First-principles data

CsCl-type MgAg by LDA → V/N 16.9 Å^3/atom [lab value: volume 17.64 Å³/atom (diffraction)]
In$_3$Ge (No. 225) by RPBE → V/N 26.5 Å^3/atom